Simulation summary

Formula & Symmetry & System & observed & Theory & Result \\
\hline
Tl3AsS3 & R3m & - & - & r2SCAN+rVV10 & hole mass in the heaviest direction 1.27 mₑ; holes' distance to the next band at their edge 0.00 eV; electrons' least distance to the next band, among the states near their edge 0.93 eV; holes' least distance to the next band, among the states near their edge 0.00 eV; mean mass of the heavier carrier 0.71 mₑ \\
NaTa(BO3)2 & No. 163 & - & - & HSE & theoretical band gap 5.57 eV \\
CaZn3Ga2 & No. 191 & - & - & r²SCAN & net moment 0.00 μB/atom \\
MgZr2N2I4 & No. 12 & - & - & r2SCAN+rVV10 & density 5.20 g/cm³; energy above competing phases 149 meV/atom; cohesive energy 4.61 eV/atom \\
MgGaGeN3 & No. 9 & - & - & HSE & volume 11.6 Å³/atom \\
bismuth monochloride & No. 12 & - & - & r2SCAN+rVV10 & volume 31.0 Å³/atom \\
NH4SiH2Cl & No. 2 & - & - & HSE & theoretical band gap 3.96 eV \\
Na2ZnGeS4 & No. 7 & - & - & r²SCAN & electronic permittivity 4.26; lowest optical vibration at Γ 62 cm⁻¹; highest vibration at Γ, with the longitudinal shift 426 cm⁻¹; mean frequency of the polar vibrations 193 cm⁻¹ \\
scheelite YLF & - & - & optical gap = 10.7 eV (single crystal, reflection spectra) & DD-r2SCANH with spin-orbit coupling & theoretical band gap 13.65 eV \\
SiAsH & P3m1 & - & - & GGA-PBEsol & energy of formation 0.00 eV/atom \\
Na2Au8InAl7 & P1 & - & - & r²SCAN & volume 21.1 Å³/atom \\
Tl2PbSb & No. 129 & - & - & r2SCAN, at 300 K with vibrations & volume at 300 K with vibrations by r2SCAN 31.84 Å³ per atom \\
CsGaS3 & Cc & temperature: 300 & - & Boltzmann equation in PET-MAD, on a structure that the potential relaxed and DFT didn't & share of the lattice thermal conductivity that is tunnelling between modes at 300 K by the Boltzmann equation in a learned potential 32 %; share of the heat-carrying phonons' scattering that is by four-phonon collisions at 300 K by the Boltzmann equation in a learned potential 20 %; free path beyond which half of the heat is carried at 300 K by the Boltzmann equation in a learned potential 3.2 nm \\
KLiTe & P-6m2 & - & - & r2SCAN+rVV10 & net moment 0.00 μB/atom \\
LiCuO & No. 139 & - & volume = 11.50 Å³/atom (diffraction) & rev-vdW-DF2 & volume 11.4 Å³/atom \\
BeV2O6 & No. 21 & - & - & at 0 K, PBE & largest clamped Pockels coefficient r 3.26 pm/V; largest clamped n³r 28.0 pm/V; largest clamped n³r over the permittivity along the field 1.09 pm/V \\